compound & symmetry & experimental value & functional & result \\
\hline
MnAlO$_{4}$ & I4$_{1}$md, no. 109 & - & r2SCAN+U & interband imaginary permittivity ε″ at 0.5 eV 24; interband imaginary permittivity ε″ at 0.75 eV 8.2; interband imaginary permittivity ε″ at 1 eV 3.8; interband imaginary permittivity ε″ at 1.25 eV 2.4; interband imaginary permittivity ε″ at 1.5 eV 1.8; interband imaginary permittivity ε″ at 2 eV 2.2 \\
CoGa(BO$_{3}$)$_{2}$ & R-3, no. 148 & - & r2SCAN+U & electron DOS effective mass 20 m0; effective density of states for electrons at T = 300 K 2.3e+21 cm^-3; energy difference between the first and second conduction bands 0.02 eV; hole eff. mass 2.3 m0; m$_{dh}$* 9.7 m0; valence-band effective DOS at 300 K 7.6e+20 cm^-3 \\
C$_{13}$H$_{10}$CrO$_{5}$S & P-1, no. 2 & - & r2SCAN + SOC & bandgap (r2SCAN, SOC included) 1.85 eV \\
orthorhombic N2RaV & Cmce & - & r2SCAN shifted to the HSE06 gap & RI at 589 nm (along a) 2.38; index of refraction for b-polarized light (589 nm) 3.57; RI at 589 nm (along c) 4.59 \\
RaSrSe$_{2}$ & R-3m, no. 166 & - & r2SCAN+rVV10 shifted to the HSE06 gap & refractive index extrapolated to infinite wavelength 2.18; high-frequency dielectric constant ε$_{∞}$ 4.74; refractive index at 589 nm 2.29; double refraction at long wavelengths 0.011; birefringence Δn at 589 nm 0.018; Abbe value 13 \\
Ho$_{6}$MnBi$_{2}$ & P-62m, no. 189 & - & r2SCAN+rVV10 & plasma energy ħω_p 1.59 eV; RMS Fermi velocity 2.83 ×10⁵ m/s; ρλ 60.7 ×10⁻¹⁶ Ω m²; smallest intraband plasma frequency 1.23 eV; ω$_{p}$,max 2.13 eV; ρ × λ (best axis) 35.6 ×10⁻¹⁶ Ω m² \\
Mg3BeAl8O16 & P63mc & refractive index = 1.721 (taaffeite, at 589 nm, single value), size of the birefringence = 0.004 (taaffeite, single crystal, at 589 nm) & r2SCAN shifted to the HSE06 gap & refractive index extrapolated to infinite wavelength 1.67; high-frequency dielectric constant ε$_{∞}$ 2.80; refractive index at 589 nm 1.69; double refraction at long wavelengths 0.003; birefringence Δn at 589 nm 0.003; Abbe value 83 \\
TiNiRhAu & Pmmm & - & r2SCAN & density of states at the Fermi energy including spin-orbit interaction 0.15 per eV per atom \\
In$_{2}$Se$_{3}$ (indium(III) selenide) & R-3c, no. 167 & In2Se3 (R-3m): volume = 27.85 Å³/atom (diffraction) & r2SCAN+rVV10 & atomic volume 25.5 Å³ per atom \\
MgZnNiF$_{6}$ & P-31c, no. 163 & - & r2SCAN+U & heat of formation -2.88 eV/atom \\
Ba$_{5}$Pd$_{6}$ & Cmmm, no. 65 & - & r2SCAN & heat of formation -0.57 eV/atom \\
PtCu$_{2}$Zn$_{5}$ & I4/mmm, no. 139 & - & r2SCAN & bulk modulus K 141 GPa \\
Fe$_{2}$TiCl$_{8}$ & C2/m, no. 12 & - & r2SCAN+U+rVV10 & m$_{e}$*[001] 3.4 m0; electron mass parallel to the b-axis 27 m0 \\
Sr$_{3}$Co$_{2}$NbO$_{9}$ & C2, no. 5 & - & r2SCAN+U & largest local spin moment inside an integration sphere 2.63 μB; relative energy of the lowest-lying non-altermagnetic spin structure (lowest altermagnet taken as zero) -161 meV per magnetic atom \\
SrRhSn & C2/m, no. 12 & - & r2SCAN & interband imaginary permittivity ε″ at 3 eV 7.2; interband imaginary permittivity ε″ at 5 eV 6.0 \\
ZrTeO$_{5}$ & C2/c, no. 15 & - & r2SCAN & average electron effective mass 0.53 m0 \\